Simulation summary

Formula & Symmetry & Case & Method & Remark & Computed band gap [eV] & measured \\
\hline
GaAl3S6 & Cm & (010) surface, 5.4 Å film & HSE06@PBE & - & 2.87 & - \\
Sr₂AgAuBi₂ & P6̄m2, no. 187 & (112̄0)-oriented surface, 7.4 Å slab & HSE06+D3(BJ) & doubtful: the step to a band edge, which was taken from another method's bands, may not hold here & 0.00 & - \\
BeCd₂ & C2/c, no. 15 & - & PBE+D3(BJ) & - & 0.00 & - \\
GeO₂ & - & (001) surface slab, about 11 Å thick, with sulfur in place of the outermost oxygen & DFT-PBEsol & - & 1.59 & - \\
InGaS₂ & P3̄m1, no. 164 & two-dimensional structure, 3 monolayers & PBE+D3(BJ) & - & 1.27 & - \\
ferroelectric LiTaO₃ & R3c, no. 161 & (112̄0)-oriented surface, 10.4 Å slab & PBE0@PBE & - & 5.97 & bulk LiTaO3 (R3c): band gap 4.8 eV \\
Al₅InN₆ & C2/m, no. 12 & (010)-oriented surface, 13.3 Å slab & PBE0@PBE & - & 2.14 & - \\
B2 CsBr & - & (110)-oriented surface, 15.0 Å slab & HSE06@PBE & - & 5.06 & bulk CsBr (Pm-3m): band gap 7.3 eV \\
Ga₂TeSe & R3m, no. 160 & two-dimensional structure, 3 monolayers & HSE06@PBE & - & 1.15 & GaTe0.5Se0.5 (alloy, monoclinic, C2/m): band gap 1.8 eV (nanostructure, photoluminescence) \\
CdZnGe₂O₆ & R3, no. 146 & - & PBE0@PBE & - & 4.01 & - \\
LiO₄I & I4₁/a, no. 88 & two-dimensional structure, thickness 1 layer & PBE0@PBE & - & 5.45 & - \\
MnCuCdAl & P4mm, no. 99 & - & WC & - & 0.00 & - \\
InGa₃Se₄ & - & two-dimensional structure & DFT-PBEsol & - & 1.84 & - \\
TiTa₂NbO₈ & Imm2, no. 44 & - & DFT-r2SCAN & - & 0.00 & - \\
TiO₂ & - & (001) surface slab, about 9 Å thick, with sulfur in place of the outermost oxygen & DFT (LDA) & - & 0.47 & - \\
SiC & P3m1, no. 156 & (112̄0)-oriented surface, 6.2 Å slab & DFT-HSE06 & doubtful: the step to a band edge, which was taken from another method's bands, may not hold here & 0.00 & bulk SiC (4H, P63mc): band gap 3.26 eV (300 K) \\
Zn₁₂SeSTe₁₀ & P1, no. 1 & - & DFT-r2SCAN & - & 1.69 & - \\
ScInSe₃ & P3m1, no. 156 & two-dimensional structure, 3 monolayers & r2SCAN+D3(BJ) & - & 0.00 & - \\
skippenite (Bi₂Se₂Te) & R3̄m, no. 166 & two-dimensional structure, 3 monolayers & HSE06@PBE & - & 1.07 & bulk Bi2Se2Te (alloy, R-3m): band gap 0.25 eV (ARPES at 10-80 K) \\
LaFeSi & - & (100) surface slab, around 8 Å in thickness, indices relative to the ordered structure's axes, outermost La exchanged for Ce & PW91 & - & 0.00 & - \\
AuPdZn₂ & Fm3̄m, no. 225 & (110)-oriented surface, 4.4 Å slab & DFT (LDA) & - & 0.00 & - \\
WN₂ & P6̄m2, no. 187 & - & DFT (LDA) & - & 1.17 & - \\
Ta₃Sn & Pm3̄n, no. 223 & - & WC & - & 0.00 & band gap 0 eV (A15, a metal, no gap) \\
MgInAl₂Si₂ & Pmn2₁, no. 31 & (100)-oriented surface, 7.9 Å slab & PBE+D2 & - & 0.00 & - \\
In₂S₃ & R3̄c, no. 167 & (0001)-oriented surface, 11.7 Å slab & PBE+D3(BJ) & - & 0.90 & bulk In2S3 (β, I41/amd): band gap 2.0 eV (direct) \\
SnPb₃Si₄C₅Ge₃ & Pm, no. 6 & - & DFT-r2SCAN & - & 0.00 & - \\
PbSe & - & (110) surface slab, about 13 Å thick, with germanium in place of the outermost lead & HSE06@PBE & - & 1.03 & - \\
RuNiGe₂ & Pmc2₁, no. 26 & (010)-oriented surface, 12.3 Å slab & DFT-PBEsol & - & 0.00 & - \\
InAlPSb & R3m, no. 160 & (112̄0)-oriented surface, 10.7 Å slab & HSE06@PBE & - & 1.39 & - \\
Al₂B₃N₅ & C2, no. 5 & (100)-oriented surface, 9.4 Å slab & HSE06@PBE & - & 4.95 & - \\
zincblende InSb & - & (110)-oriented surface, 11.6 Å slab & DFT-r2SCAN & - & 0.85 & bulk InSb (F-43m): band gap 0.16 eV \\
Be₂MgZn₂O₅ & Cm, no. 8 & - & HSE06@PBE & - & 4.17 & - \\